First-principles data

[r2SCAN meta-GGA] LuNiC₂ (Amm2, orthorhombic): longitudinal wave velocity vl = 5.90 km/s, shear-wave speed = 3.43 km/s, Debye temp. = 497 K; vs lab value: LuNiC2 (monoclinic CDW superstructure, Cm): Debye temperature 500 K (single crystal, calorimetric, low temperature specific heat)
[optB88-vdW] α-bismuth(III) oxide (P2₁/c, monoclinic): longitudinal wave velocity vl = 3.40 km/s, shear-wave speed = 1.85 km/s, Debye temp. = 237 K; vs lab value: Debye temperature 316 K (α)
[rev-vdW-DF2] rock-salt europium telluride: longitudinal wave velocity vl = 3.22 km/s, shear-wave speed = 1.93 km/s, Debye temp. = 189 K; vs lab value: Debye temperature 140 K (calorimetric, specific heat)
[r2SCAN meta-GGA] V2C (Pbcn): longitudinal wave velocity vl = 8.53 km/s, shear-wave speed = 4.61 km/s, Debye temp. = 692 K; vs lab value: V2C (phase not stated): Debye temperature 490 K (calorimetric, low-temperature specific heat)
[PBE+D3] YAB (YAB): longitudinal wave velocity vl = 9.12 km/s, shear-wave speed = 4.81 km/s, Debye temp. = 756 K; vs lab value: Debye temperature 820 K (calorimetric, approximate, from specific heat at 1.5-25 K)
[AM05] B20 PdGa: longitudinal wave velocity vl = 4.87 km/s, shear-wave speed = 2.46 km/s, Debye temp. = 337 K
[BLYP] NaI (sodium iodide) (Fm-3m, cubic): longitudinal wave velocity vl = 2.60 km/s, shear-wave speed = 1.47 km/s, Debye temp. = 146 K; vs lab value: longitudinal speed of sound 2.72 km/s (298 K), transverse speed of sound 1.518 km/s (NaCl structure, polycrystal, derived from elastic constants and density, VRH average), Debye temperature 157 K (from elastic constants)
[vdW-DF2] hcp cobalt (P6₃/mmc, hexagonal): longitudinal wave velocity vl = 5.83 km/s, shear-wave speed = 3.12 km/s, Debye temp. = 456 K; vs lab value: longitudinal speed of sound 5.827 km/s (298 K), transverse speed of sound 3.049 km/s (298 K), Debye temperature 386 K (hexagonal)
[r2SCAN+D4] pyrite-type platinum diarsenide: longitudinal wave velocity vl = 5.24 km/s, shear-wave speed = 3.08 km/s, Debye temp. = 386 K; vs lab value: Debye temperature 325 K (approximate)
[rev-vdW-DF2] W (Im-3m): longitudinal wave velocity vl = 5.21 km/s, shear-wave speed = 2.82 km/s, Debye temp. = 373 K; vs lab value: longitudinal speed of sound 5.22 km/s (ultrasonic), transverse speed of sound 2.86 km/s (298 K), Debye temperature 315 K (average value)
[LAK] half-Heusler ZrCoSb (F-43m): longitudinal wave velocity vl = 5.59 km/s, shear-wave speed = 3.26 km/s, Debye temp. = 398 K; vs lab value: longitudinal speed of sound 5.488 km/s (half-Heusler, ceramic), transverse speed of sound 3.123 km/s (polycrystal, 96% dense, ultrasonic pulse-echo), Debye temperature 376 K (polycrystal, 96% dense, from elastic constants, from pulse-echo sound velocities)
[r2SCAN meta-GGA] LuCoC₂ (Amm2, orthorhombic): longitudinal wave velocity vl = 5.94 km/s, shear-wave speed = 3.38 km/s, Debye temp. = 493 K; vs lab value: Debye temperature 444 K (orthorhombic CeNiC2-type, calorimetric, low temperature specific heat)
[revPBE] Eu₂O₂(SO₄) (europium oxysulfate) (C2/c, monoclinic): longitudinal wave velocity vl = 4.64 km/s, shear-wave speed = 2.31 km/s, Debye temp. = 324 K; vs lab value: Debye temperature 360 K (powder, calorimetric, common value for Y, La and Eu compounds, +/-50 K, heat-pulse calorimetry)
[rev-vdW-DF2] monoclinic zinc tungstate: longitudinal wave velocity vl = 5.29 km/s, shear-wave speed = 2.59 km/s, Debye temp. = 384 K
[PBE+D3] rock-salt rubidium fluoride (Fm-3m, cubic): longitudinal wave velocity vl = 3.48 km/s, shear-wave speed = 1.92 km/s, Debye temp. = 221 K; vs lab value: longitudinal speed of sound 3.416 km/s (rock salt, 295 K, Hill average of single-crystal constants, ultrasonic pulse), transverse speed of sound 1.828 km/s (rock salt, 295 K, Hill average of single-crystal constants, ultrasonic pulse), Debye temperature 222 K (rocksalt, from elastic constants, zero-temperature value from experimental elastic constants)
[LAK] Ti₂CS (P6₃/mmc, hexagonal): longitudinal wave velocity vl = 8.98 km/s, shear-wave speed = 5.52 km/s, Debye temp. = 775 K; vs lab value: longitudinal speed of sound 8.2 km/s (hexagonal 211 MAX phase, ceramic, 300 K, ultrasonic echo-pulse), transverse speed of sound 5200 m/s (polycrystal), Debye temperature 611 K (211 MAX phase, calorimetric)
[revPBE] B20 iron germanide (P2₁3, cubic): longitudinal wave velocity vl = 5.52 km/s, shear-wave speed = 3.07 km/s, Debye temp. = 433 K; vs lab value: Debye temperature 390 K (cubic B20, single crystal, calorimetric, low-temperature specific heat)
[r2SCAN+rVV10] Ba₂Cu₃O₄Cl₂ (I4/mmm, tetragonal): longitudinal wave velocity vl = 4.44 km/s, shear-wave speed = 2.36 km/s, Debye temp. = 270 K
[BLYP] CoSb₃ (cobalt triantimonide) (Im-3, cubic): longitudinal wave velocity vl = 4.40 km/s, shear-wave speed = 2.68 km/s, Debye temp. = 300 K; vs lab value: longitudinal speed of sound 4.59 km/s (skutterudite, 298 K, 99.5% dense), transverse speed of sound 2.64 km/s (skutterudite, 298 K, 99.5% dense), Debye temperature 307 K (skutterudite)
[MS2] hexagonal tungsten carbide: longitudinal wave velocity vl = 7.17 km/s, shear-wave speed = 4.36 km/s, Debye temp. = 656 K; vs lab value: longitudinal speed of sound 7.18 km/s (ceramic, 98.5% dense, sound velocity measurement), transverse speed of sound 3980 m/s, Debye temperature 453 K
[r2SCAN+rVV10] rock-salt rubidium bromide: longitudinal wave velocity vl = 2.74 km/s, shear-wave speed = 1.48 km/s, Debye temp. = 133 K; vs lab value: longitudinal speed of sound 2.587 km/s (NaCl structure, polycrystal, derived from elastic constants and density, VRH average), transverse speed of sound 1.403 km/s (isotropic speed), Debye temperature 131 K (calorimetric, limit T to 0 K)
[MS2] AlB2-type MgB2 (P6/mmm): longitudinal wave velocity vl = 10.9 km/s, shear-wave speed = 6.81 km/s, Debye temp. = 1027 K; vs lab value: Debye temperature 920 K (calorimetric, effective value from 300 K specific heat)
[DFT (PBE)] Fe₃Si (triiron silicide) (Fm-3m, cubic): longitudinal wave velocity vl = 6.89 km/s, shear-wave speed = 3.64 km/s, Debye temp. = 536 K; vs lab value: Debye temperature 501 K (from elastic constants at 0 K)
[r2SCAN+D4] face-centered cubic lead: longitudinal wave velocity vl = 2.34 km/s, shear-wave speed = 1.01 km/s, Debye temp. = 106 K; vs lab value: longitudinal speed of sound 2.2 km/s (isotropic), transverse speed of sound 0.69 km/s (298 K), Debye temperature 85 K (calorimetric, fit at T near theta/2)
[BLYP] Ba₄Ag₃Ge₂₀ (Pm-3n, cubic): longitudinal wave velocity vl = 3.36 km/s, shear-wave speed = 1.66 km/s, Debye temp. = 186 K; vs lab value: Debye temperature 231 K (type-I clathrate, diffraction, powder XRD ADPs)
[OFR2] hexagonal gallium(II) sulfide: longitudinal wave velocity vl = 3.58 km/s, shear-wave speed = 2.14 km/s, Debye temp. = 205 K; vs lab value: Debye temperature 215 K (hexagonal)
[AM05] A15 niobium-germanium: longitudinal wave velocity vl = 5.65 km/s, shear-wave speed = 2.79 km/s, Debye temp. = 366 K; vs lab value: longitudinal speed of sound 5.78 km/s (300 K), transverse speed of sound 2.9 km/s (300 K), Debye temperature 302 K (calorimetric, crystalline, low-temperature limit)
[r2SCAN+D4] marcasite-type iron diselenide: longitudinal wave velocity vl = 6.06 km/s, shear-wave speed = 3.79 km/s, Debye temp. = 489 K; vs lab value: Debye temperature 366 K (calorimetric, low-temperature limit)
[DFT (PBEsol)] PtHg2 (P4/mmm): longitudinal wave velocity vl = 3.16 km/s, shear-wave speed = 1.45 km/s, Debye temp. = 170 K; vs lab value: Debye temperature 167 K (tetragonal, from recoil-free fraction, two-phase HgPt + Hg2Pt sample, 199Hg Mössbauer spectroscopy)
[DFT-LDA] YBCO (Ba2YCu3O7): longitudinal wave velocity vl = 5.94 km/s, shear-wave speed = 3.19 km/s, Debye temp. = 453 K; vs lab value: longitudinal speed of sound 4.2 km/s (ceramic, 300 K), transverse speed of sound 2.6 km/s (ceramic, 300 K), Debye temperature 380 K (calorimetric, nominal oxygen content, low-temperature specific heat)
[RPBE] rhombohedral boron carbide: longitudinal wave velocity vl = 13.6 km/s, shear-wave speed = 8.47 km/s, Debye temp. = 1412 K; vs lab value: longitudinal speed of sound 13800 m/s (rhombohedral, 300 K, nominally B4C), transverse speed of sound 8.74 km/s (ceramic, 298 K, hot-pressed, 97% purity, about 99% dense, unstressed, ultrasonic pulse-echo), Debye temperature 1300 K (rhombohedral)
[revPBE+D3] zinc-blende ZnS: longitudinal wave velocity vl = 5.34 km/s, shear-wave speed = 2.75 km/s, Debye temp. = 338 K; vs lab value: longitudinal speed of sound 5.31 km/s (sphalerite), transverse speed of sound 2.56 km/s (sphalerite, mean value for mineral), Debye temperature 315 K (cubic, 300 K)